Within PET-MAD-S 1.6 (machine-learned potential), B2 LuAu (Pm-3m) is found to have an enthalpy of formation of -0.9 eV/atom. AuCu3-type ThSn3 (Pm-3m) was studied in AM05+SOC (remark: doubtful), where its density of states N(E) averaged over approximately EF ± 0.2 eV equals 0.814 states/eV per atom and its average vF equals 5.228 10⁵ m/s. Within DFT (LDA), epsilon-indium monoselenide (remark: doubtful: the gap is so narrow that the bands may be crossed or inverted) is found to have a computed Eg^dir of 0.138 eV. In the lab, it shows a band gap of 1.31 eV (4 K, near-band-edge photoluminescence peak). Within rev-vdW-DF2, PbSb2S2Te2 (R3m) is found to have an enthalpy of formation of -0.1 eV/atom. Within B3LYP, Si5Ge3 (P-43m) is found to have a computed Eg^dir of 1.746 eV. Within PET-MAD-S 1.6 (machine-learned potential), MgSiAs2O8 (Amm2) (-1% uniaxial strain along [010]) is found to have a total energy per atom referenced to zero strain of 1.054 meV/atom and a tension-positive uniaxial stress of -3.004 GPa. Within DFT (PBE), Sn2GeSi3N8 (C2) (+0.8% biaxial strain in the (001) plane) is found to have a mean atomic volume of 12 Å3/atom. Within GFN1-xTB (tight binding), Si2CN4 (Aea2) (+1% biaxial strain in the (001) plane) is found to have a me* of 1.53 m_e. Cu2GaScO4 (P-3m1) was studied in DFT (PBEsol), where its static relative permittivity equals 12. Within DFT (PBE), Na4LiF5 (I4/mmm) (+2% biaxial strain in the (001) plane) is found to have a strain perpendicular to the (001) plane of -1.002 %. Within DFT (PBEsol), Na2Mn2AsSb (P4mm) (-2.25% biaxial strain in the (001) plane) is found to have a maximum local spin moment of 3.357 μB, a total energy per atom referenced to zero strain of 5.416 meV/atom and an average in-plane stress (σxx + σyy)/2 (tensile > 0) of -1.820 GPa. SnGe3 (R3m) (-1% uniaxial strain along [11-20]) was studied in DFT (PBEsol), where its mean atomic volume equals 26 Å3/atom. TaNbC2 (P-6m2) was studied in DFT (LDA), where its density of states N(E) averaged over approximately EF ± 0.2 eV equals 0.415 states/eV per atom and its average vF equals 6.390 10⁵ m/s. Within DFT (LDA), 3R-molybdenum disulfide (R3m) (+1.5% biaxial strain in the (0001) plane, other dimensions held) (remark: without LO-TO splitting) is found to have a highest-frequency Γ mode without LO–TO splitting of 462 1/cm. In experiments on unstrained MoS2 (P63/mmc), the highest zone-centre phonon is 470 cm⁻¹ (300 K, infrared reflectivity). Within DFT (PBE), La2PbHfO6 (R-3) is found to have a mean atomic volume of 17 Å3/atom. wurtzite cadmium selenide was studied in vdW-DF-C09 (remark: without LO-TO splitting), where its highest-frequency Γ mode without LO–TO splitting equals 196 1/cm. CsMoO3 (Pm-3m) was studied in DFT (PBE) (remark: doubtful: it includes the strain energy of another functional's geometry), where its enthalpy of formation equals -1.7 eV/atom. AgCuTa2S6 (Cmmm) was studied in DFT (PBEsol), where its enthalpy of formation equals -0.4 eV/atom. Sr2ZrTiO6 (P4/mmm) was studied in DFT (LDA) (remark: doubtful), where its orientationally averaged effective hole mass (harmonic average) equals 1.221 m_e. InAuSb2 (P3m1) was studied in PET-OMat-S (machine-learned potential) (remark: without LO-TO splitting), where its highest-frequency Γ mode without LO–TO splitting equals 162 1/cm. Within hybrid DFT (HSE06), Sc2GaN3 (P-3m1) (-2.25% biaxial strain in the (0001) plane) is found to have a computed Eg^dir of 3.017 eV. Zn2SnSiO6 (R3) was studied in rigid-ion Morse (force field), where its elastic constant C44 equals 41.48 GPa and its νH equals 0.313. Within HSEsol, a sheet of SnPbTe2 is found to have a computed energy band gap of 1.1 eV. Ti2N2O (Cmc21) (+2% uniaxial strain along [100], other dimensions held) was studied in DFT (PBE), where its total energy per atom referenced to zero strain equals 3.853 meV/atom and its tension-positive uniaxial stress equals 3.663 GPa. GeSi2O6 (C2) (+1.6% uniaxial strain along [100]) was studied in HSE03, where its computed Eg^dir equals 6.527 eV. RbCaInP2 (P-4m2) (+2.4% biaxial strain in the (001) plane, other dimensions held) was studied in DFT (PBE), where its computed energy band gap equals 0.6 eV. Within DFT (PBEsol), TaNb3CN3 (Pmm2) (-1% uniaxial strain along [001]) is found to have a computed energy band gap of 0.0 eV. Ni2GeSi (P4/mmm) was studied in DFT (LDA) (remark: doubtful: it relaxed to a cell whose proportions differ from the given one's by over 8%), where its density of states N(E) averaged over approximately EF ± 0.2 eV equals 0.431 states/eV per atom and its average vF equals 5.650 10⁵ m/s. Within DFT (PBE), RhCo (R-3m) is found to have a lattice parameter a of 2.643 angstrom, a lattice constant c of 12.71 angstrom, a mass per unit volume of 10.48 g/cc, a mean nearest-neighbour (NN) spacing of 2.611 angstrom and a shortest Rh–X distance (X any atom) of 2.611 angstrom. hafnium germanate (HfGeO4) (P-421m) was studied in DFT (PBE), where its mass per unit volume equals 7.769 g/cc, its mean nearest-neighbour (NN) spacing equals 1.953 angstrom, its lattice parameter a equals 4.668 angstrom, its lattice constant c equals 6.181 angstrom and its mean distance between the hafnium site and the 6 closest atoms equals 2.081 angstrom. Within DFT (PBEsol), L12 Ni3Fe (Pm-3m) is found to have a density of states N(E) averaged over approximately EF ± 0.2 eV of 0.757 states/eV per atom, an average vF of 2.875 10⁵ m/s, a near-EF spin polarization of -58.88 %, a maximum local spin moment of 2.828 μB, an intraband plasma frequency ωp (isotropic average) of 5.910 eV and a directionally averaged resistivity–mean free path product of 8.371 10⁻¹⁶ Ω m². Measurements on it find an ordered moment of 2.97 μB (for Fe, neutron diffraction). As3Al3N4Sb2 (P3m1) was studied in DFT (r2SCAN), where its density of states N(E) averaged over approximately EF ± 0.4 eV equals 0.360 states/eV per atom.